Computed values

According to r2SCAN, CeAuGe (space group P6<sub>3</sub>mc, no. 186) (remark: the magnetic order is undecided) has a largest atomic moment of 1.02 μB, a magnetisation of 0.00 T and a size of the spin polarisation at Fermi level of 0.00 %. In the lab, it shows an ordered moment of 1.05 μB (for Ce, 1.5 K, neutron powder diffraction). At the r2SCAN level, Co<sub>4</sub>Ta<sub>2</sub>O<sub>9</sub> (space group P-3c1, no. 165) shows a largest atomic moment of 2.55 μB, a magnetisation of 0.00 T and a lead of parallel spins over the best other order of -1 meV per magnetic atom. In experiments on it, the ordered moment is 2.04 μB (single crystal, for Co, single-crystal neutron diffraction at 15 K). According to r2SCAN, TiNb<sub>4</sub>S<sub>8</sub> (space group P6<sub>3</sub>/mmc, no. 194) has a largest atomic moment of 0.39 μB, a magnetisation of 0.01 T, a size of the spin polarisation at Fermi level of 67 % and a lead of parallel spins over the best other order of 15 meV per magnetic atom. According to r2SCAN+rVV10, Y2GaSi (space group P21/m) (remark: the magnetic order is undecided) has a largest atomic moment of 0.10 μB, a magnetisation of 0.00 T, a size of the spin polarisation at Fermi level of 0.00 % and a lead of parallel spins over the best other order of -4 meV per magnetic atom. At the r2SCAN level, TiFeSb (space group F-43m) shows a largest atomic moment of 2.04 μB, a magnetisation of 0.21 T and a size of the spin polarisation at Fermi level of 84 %. At the r2SCAN+U level, Y<sub>24</sub>Cu<sub>7</sub>NiO<sub>48</sub> (space group P-1, no. 2) (remark: the magnetic order is undecided) shows a largest atomic moment of 0.95 μB, a magnetisation of 0.01 T and a lead of parallel spins over the best other order of 0.0 meV per magnetic atom. At the HSE06 level, MnW<sub>7</sub>(P<sub>2</sub>O<sub>7</sub>)<sub>8</sub> (space group P-1, no. 2) (remark: the magnetic order is undecided) shows a largest atomic moment of 4.19 μB, a magnetisation of 0.19 T and a lead of parallel spins over the best other order of -1 meV per magnetic atom. According to r2SCAN, B1 Rh3 U1 (space group Pm-3m) has a largest atomic moment of 2.08 μB, a magnetisation of 0.33 T, a size of the spin polarisation at Fermi level of 94 % and a lead of parallel spins over the best other order of 50 meV per magnetic atom. According to r2SCAN, KGd(CO<sub>3</sub>)F<sub>2</sub> (space group Fddd, no. 70) (remark: the magnetic order is undecided) has a largest atomic moment of 6.86 μB, a magnetisation of 0.77 T and a lead of parallel spins over the best other order of 0.0 meV per magnetic atom. At the r2SCAN level, Ba<sub>2</sub>Zr<sub>3</sub>ReF<sub>20</sub> (space group P1, no. 1) (remark: the magnetic order is undecided) shows a largest atomic moment of 1.42 μB, a magnetisation of 0.09 T and a lead of parallel spins over the best other order of 0.0 meV per magnetic atom. According to HSE06, Ba<sub>2</sub>CoGe<sub>2</sub>O<sub>7</sub> (space group P-42<sub>1</sub>m, no. 113) has a largest atomic moment of 2.53 μB, a magnetisation of 0.00 T and a lead of parallel spins over the best other order of -3 meV per magnetic atom. As measured, Ba2CoGe2O7 (P-421m) has an ordered moment of 2.7 μB (melilite type, orthorhombic Cmm2 description, single crystal, for Co, 4 K, spherical neutron polarimetry) and a saturation moment per atom of 0.2583 μB (in a saturating field, along c, 0.5 K, pulsed-field magnetization). According to r2SCAN, Ti<sub>5</sub>Cu (space group Cmmm, no. 65) has a largest atomic moment of 1.16 μB, a magnetisation of 0.00 T, a size of the spin polarisation at Fermi level of 0.00 % and a lead of parallel spins over the best other order of -31 meV per magnetic atom. At the r2SCAN level, C14 TaMn<sub>2</sub> shows a largest atomic moment of 2.76 μB, a magnetisation of 0.00 T, a size of the spin polarisation at Fermi level of 0.00 % and a lead of parallel spins over the best other order of -89 meV per magnetic atom. According to r2SCAN, FeCoB2 (space group Pmn21) has a largest atomic moment of 1.86 μB, a magnetisation of 0.49 T, a size of the spin polarisation at Fermi level of 58 % and a lead of parallel spins over the best other order of 8.1 meV per magnetic atom. According to r2SCAN+rVV10, Cs<sub>2</sub>MnTe<sub>2</sub> (space group Ibam, no. 72) has a largest atomic moment of 4.33 μB, a magnetisation of 0.00 T and a lead of parallel spins over the best other order of -95 meV per magnetic atom. According to r2SCAN+U, Ba<sub>2</sub>CoF<sub>6</sub> (space group I4/mmm, no. 139) has a largest atomic moment of 2.59 μB, a magnetisation of 0.00 T and a lead of parallel spins over the best other order of -36 meV per magnetic atom. According to r2SCAN, Y<sub>3</sub>MnAu<sub>5</sub> (space group R-3, no. 148) (remark: the magnetic order is undecided) has a largest atomic moment of 4.21 μB, a magnetisation of 0.00 T, a size of the spin polarisation at Fermi level of 0.00 % and a lead of parallel spins over the best other order of -4 meV per magnetic atom. According to r2SCAN, Pd3Cu (space group I4/mmm) (remark: the magnetic order is undecided) has a largest atomic moment of 0.23 μB, a magnetisation of 0.13 T, a size of the spin polarisation at Fermi level of 50 % and a lead of parallel spins over the best other order of 3 meV per magnetic atom. At the r2SCAN level, Ca<sub>8</sub>CoSi<sub>8</sub>F<sub>48</sub> (space group P1, no. 1) shows a largest atomic moment of 2.32 μB and a magnetisation of 0.04 T. At the r2SCAN level, Cr3Al (space group Pm-3n) shows a largest atomic moment of 2.94 μB, a magnetisation of 0.00 T, a size of the spin polarisation at Fermi level of 0.00 % and a lead of parallel spins over the best other order of -157 meV per magnetic atom. At the r2SCAN level, Ce<sub>4</sub>Ni<sub>3</sub>Ga (space group Pmm2, no. 25) (remark: the magnetic order is undecided) shows a largest atomic moment of 0.91 μB, a magnetisation of 0.28 T, a size of the spin polarisation at Fermi level of 60 % and a lead of parallel spins over the best other order of 0.0 meV per magnetic atom. At the r2SCAN level, Fe<sub>5</sub>Sn (space group Cmmm, no. 65) shows a largest atomic moment of 2.90 μB, a magnetisation of 1.93 T, a size of the spin polarisation at Fermi level of 52 % and a lead of parallel spins over the best other order of 105 meV per magnetic atom. According to r2SCAN, VRh (space group Cmmm, no. 65) has a largest atomic moment of 0.54 μB, a magnetisation of 0.00 T, a size of the spin polarisation at Fermi level of 0.00 % and a lead of parallel spins over the best other order of -5 meV per magnetic atom. According to r2SCANh, Mg<sub>16</sub>RhSn<sub>15</sub>O<sub>48</sub> (space group R3, no. 146) (remark: the magnetic order is undecided) has a largest atomic moment of 0.60 μB and a magnetisation of 0.01 T.